Calculated properties

When Cu2GaAlO4 (P2/m, #10) is calculated with DFT-PBEsol, the Voigt–Reuss–Hill shear modulus is 70.72 GPa, the Hill Young's modulus EH is 186.9 GPa, the Voigt-Reuss-Hill Poisson ratio ν_VRH is 0.321, the longitudinal acoustic velocity (polycrystalline average) is 6.852 km s⁻¹ and the transverse sound velocity vt of the polycrystalline aggregate is 3.515 km s⁻¹.

When BiSb (Fm-3m, #225) is calculated with DFT-PBEsol, the energy relative to the P4/mmm phase is -19.87 meV per atom.

We ran PET-OMAD-S+D3(BJ) (machine-learned potential) on kesterite Cu2ZnSnSe4 (I-4) (+1.5% biaxial strain in the (001) plane, other dimensions held) and found that its total energy per atom referenced to zero strain is 4.378 meV per atom and its half-trace of the in-plane stress tensor (compression negative) is 2.069 GPa.

When Ga3AlAs4 (I-42m) (+0.5% biaxial strain in the (100) plane) is calculated with DFT-PBEsol (remark: without LO-TO splitting), the top zone-centre optical mode is 353 cm-1.

We ran revTPSS on an isolated sheet of PtSn2S6 and found that its E_vac − E_CBM is 4.83 eV.

When Sn2GeSi (Pmm2, #25) is calculated with PET-MAD-S 1.6 (machine-learned potential) (remark: without LO-TO splitting), the top zone-centre optical mode is 338 cm-1.

We ran DFT-HSE06 on 2H-AlN (at 2.5 GPa) and found that its calculated min. direct gap is 5.668 eV. Experiment gives AlN (P63mc) at ambient pressure a band gap of 6.1 eV.

When TaMn3Zn4 (Cmmm) is calculated with DFT-PBEsol, the volume is 13.5 Å3/atom.

When CrSi2 (P6_422, #181) (+2.4% uniaxial strain along [0001], other dimensions held) is calculated with DFT-PBEsol, the conduction-band effective mass is 0.80 m_0. Experiment gives unstrained CrSi2 (C40, P6222) an electron mass of 12 m_e (density-of-states).

We ran DFT-PBEsol on InP (I4/mcm, #140) and found that its volume is 20.1 Å3/atom. Experiment gives InP (F-43m) a volume of 25.27 Å³/atom (diffraction).

When Cu2SSe (P3m1, #156) (-2.25% biaxial strain in the (0001) plane) is calculated with DFT-PBEsol, the lattice strain Δd/d0 of the (0001) planes is 1.564 %.

When LaAlO3 (I4/mcm, #140) (at 2 GPa) is calculated with DFT-PBEsol, the calculated min. direct gap is 3.559 eV. As measured, LaAlO3 (perovskite, R-3c) at ambient pressure has a band gap of 5.6 eV.